Calculated properties

According to DFT-PBEsol, PdN6H12O4 [C2/m, No. 12] (remark: doubtful: it includes the strain energy of another functional's geometry) has a formation energy of -0.5 eV atom⁻¹. At the DFT-PBE level, Si3CGe2 [Imm2] (-1% uniaxial strain along [010]) shows an electronic DOS in a window of about ±0.2 eV centered on the Fermi energy of 0.082 states/eV per atom, an E(ε) − E(0) of 1.131 meV per atom and a uniaxial stress (tension positive) of -1.989 GPa. At the B3PW91 level, Hg2SeTe [P3m1, No. 156] shows a theoretical bandgap of 0.0 eV. According to PBE+D3, a two-dimensional crystal of As4S3Se3 (remark: doubtful) has a VBM depth below vacuum of 5.5 eV. According to DFT-PBEsol, BAlAsSb [Pmm2, No. 25] has a density of states at the Fermi level of 0.053 states/eV per atom, a Voigt–Reuss–Hill shear modulus of 47.54 GPa and an aggregate Young's modulus Y (VRH) of 119.2 GPa. At the DFT (LDA) level, Pb2ZrTiO6 [P4mm, No. 99] (-2.4% biaxial strain in the (001) plane) shows an atomic volume of 13 Å3/atom. According to r2SCAN+rVV10, BiBr [C2/m, No. 12] (on the lattice of BiI) has a hole effective mass (harmonic mean over directions) of 0.812 m0. According to DFT-PBE, CaPd2Si2 [I4/mmm, No. 139] has a ρλ product along [001] of 11.74 10⁻¹⁶ Ω m². At the DFT-PBE level, Li2NbSbO6 [R3, No. 146] (R3 order with 54% unlike pairs) (remark: doubtful: it includes the strain energy of another functional's geometry) shows a ΔE relative to the R3 ordered structure (46% unlike pairs) of 9.731 meV per atom. At the DFT-r2SCAN level, AlBNSb [R3m, No. 160] shows an atomic volume of 15 Å3/atom. At the DFT-PBE level, Mn3Co3Al2N2 [Pmmm] shows a magnetic moment of 0.1 μB/atom. According to DFT (LDA), NaBiTi2O6 [P4mm, No. 99] has a theoretical minimum direct band gap of 2.349 eV. As measured, Bi0.5Na0.5TiO3 (rhombohedral perovskite, R3c) has a band gap of 3.3 eV.